{"formula": "niobium telluride (NbTe4)", "sg": "P4/mcc", "xc": "GGA-PBEsol", "volume [Å³ per atom]": 28.6, "observed": "volume 27.67 Å³/atom (diffraction)"}
{"formula": "titanium rhenium selenide (TiReSe4)", "sg": "P-6m2", "xc": "PBE+D3(BJ)", "volume [Å³ per atom]": 20.2}
{"formula": "La2FeTiO6", "sg": "P4/mmm", "xc": "AM05", "density of states within about 0.2 eV of the Fermi level [states/eV per atom]": 0.287, "spin polarisation near the Fermi level [%]": -67.45, "largest spin moment on one atom [μB]": 3.141}
{"formula": "Sc2Hf3C4P", "sg": "R3m", "xc": "GGA-PBEsol", "volume [Å³ per atom]": 13.3}
{"formula": "Ta-W compound TaW4", "sg": "R-3m", "xc": "GGA-PBEsol", "calculated band gap [eV]": 0.00}
{"formula": "W4GaS8", "sg": "F-43m", "case": "+0.75% biaxial strain in the (001) plane", "xc": "GGA-PBE", "energy relative to the unstrained cell [meV/atom]": 0.909, "mean in-plane stress, positive in tension [GPa]": 1.145}
{"formula": "HfNbZr2S8", "sg": "C222", "xc": "PET-MAD-S 1.6 (machine-learned potential)", "formation energy [eV per atom]": -1.54}
{"formula": "CaNi2As2", "sg": "I4/mmm", "xc": "GGA-PBE", "volume [Å³ per atom]": 16.8}
{"formula": "B6O", "sg": "R-3m", "case": "-3% uniaxial strain along [0001]", "xc": "GGA-PBEsol", "volume [Å³ per atom]": 7.1, "observed": "unstrained B6O (R-3m): volume 7.37 Å³/atom (diffraction)"}
{"formula": "rubidium aluminum oxide (RbAlO2)", "sg": "Fd-3m", "case": "on the lattice of CsAlO2", "xc": "WC", "bulk modulus [GPa]": 85}
{"formula": "HfGeO4", "sg": "P-4m2", "case": "on the lattice of HfVO4", "xc": "GGA-PBE", "remark": "doubtful", "hole mass (harmonic mean over directions) [m_e]": 2.052}
{"formula": "Li2BC2", "sg": "I4/mmm", "xc": "PET-MAD-S 1.6 (machine-learned potential)", "remark": "without LO-TO splitting", "highest zone-center phonon [cm⁻¹]": 1569}